DFT results

[rVV10] SnPtS₄ (P3̄m1, no. 164): ΔHf = -0.5 eV per atom
[DFT (LDA)] Pb4C3Ge (P-4m2) (remark: doubtful): electronic DOS in a window of about ±0.2 eV centered on the Fermi energy = 0.196 states/eV per atom
[DFT (LDA)] CdSnO2 (P4mm), on the lattice of PbSnO2 (remark: without LO-TO splitting): maximum zone-center phonon frequency (no LO-TO splitting) = 520 cm-1
[DFT (LDA)] GeTi₃O₈ (R3m, no. 160), +3.6% (0001) biaxial strain, out-of-plane dimension fixed (remark: doubtful): harmonic mean of the directional hole effective masses = 1.464 m_e
[rVV10] rhombohedral CrCl₃: cell volume per atom = 22 A^3/atom [expt.: CrCl3 (P3212): volume 22.60 Å³/atom (diffraction)]
[HSE03] BaTiO3 (Amm2): theoretical minimum direct band gap = 4.074 eV [expt.: BaTiO3 (tetragonal, P4mm): smallest direct gap 3.13 eV (single crystal, 298 K, from k^2 extrapolation, optical absorption edge)]
[SevenNet-l3i5 (machine-learned potential)] CoNi3Ge8 (P4/mmm): compression modulus = 101 GPa
[DFT (PBE)] ordered Cd₀.₂Hg₀.₄Zn₀.₄S (Imm2, no. 44): ΔHf = -0.5 eV per atom
[DFT (PBE)] Nd2MnIr3Si4 (P-4m2): ΔHf = -0.9 eV per atom
[rSCAN] SnGeSeTe, sheet (remark: doubtful): EA = 3.2 eV
[GW (G0W0@PBE)] ordered Ge₀.₅Si₀.₅O₂ (P2₁, no. 4): theoretical minimum direct band gap = 7.299 eV
[DFT (LDA)] 1T-SnSe₂: cell volume per atom = 25 A^3/atom [expt.: volume 25.64 Å³/atom (diffraction)]
[DFT (PBE)] Li₂VO₂ (C2/m, no. 12): largest local magnetic moment (spin contribution) = 2.247 μB
[DFT (PBEsol)] cotunnite HfO₂, ε_biax = -1% in the (010) plane: theoretical E_gap = 3.5 eV [expt.: unstrained HfO2 (phase not stated): band gap 5.8 eV (approximate value)]
[r2SCAN+rVV10] ordered GeS₀.₅Se₀.₂₅Te₀.₂₅ (Pm, no. 6): ΔHf = -0.2 eV per atom
[DFT (PBEsol)] spinel CdAl₂O₄, uniaxially strained by +1.6% along [001], zero transverse strain (remark: without LO-TO splitting): maximum zone-center phonon frequency (no LO-TO splitting) = 748 cm-1
[MACE-MPA-0 (machine-learned potential)] Ba₂PbGeO₆ (P4/mmm, no. 123) (remark: without LO-TO splitting): maximum zone-center phonon frequency (no LO-TO splitting) = 633 cm-1
[DFT (PBE)] HfNbIr₂O₈ (C2/m, no. 12), ε_[001] = +2%, uniaxial: electronic DOS in a window of about ±0.4 eV centered on the Fermi energy = 0.310 states/eV per atom, strain energy per atom = 1.356 meV per atom, uniaxial stress (+ tensile, − compressive) = 1.980 GPa
[revTPSS] SrCaHfAlO₆ (F4̄3m, no. 216): electronic DOS in a window of about ±0.2 eV centered on the Fermi energy = 0.434 states/eV per atom
[DFT (PBE)] TiWO₅ (Pmn2₁, no. 31): lattice parameter along the a axis = 3.802 Å, cell parameter along the b axis = 3.940 Å, c = 12.65 Å, crystal density = 5.462 g cm⁻³, ⟨dNN⟩ = 1.807 Å, shortest O–neighbor distance in the first coordination shell = 1.687 Å
[DFT (PBEsol)] WSi₂ (Fm3̄m, no. 225): electronic DOS in a window of about ±0.2 eV centered on the Fermi energy = 0.783 states/eV per atom, E − E(MoSi₂-type) = 924.7 meV per atom
[RPBE] HfWVC3 (P-3m1), P-3m1 order with 33% unlike pairs: electronic DOS in a window of about ±0.4 eV centered on the Fermi energy = 0.469 states/eV per atom
[DFT (r2SCAN)] CoAg₂Cu (P6̄m2, no. 187): electronic DOS in a window of about ±0.2 eV centered on the Fermi energy = 0.431 states/eV per atom, average band velocity magnitude at EF = 6.510 10⁵ m/s, spin polarization near EF = -37.54 %, largest local magnetic moment (spin contribution) = 2.098 μB
[DFT (PBEsol)] NbSi₅C₆ (P3m1, no. 156): lattice parameter along the a axis = 3.116 Å, c = 15.65 Å, crystal density = 3.854 g cm⁻³, ⟨dNN⟩ = 1.908 Å, shortest Si–neighbor distance in the first coordination shell = 1.891 Å, distance from Si to its farthest first-shell neighbor = 1.920 Å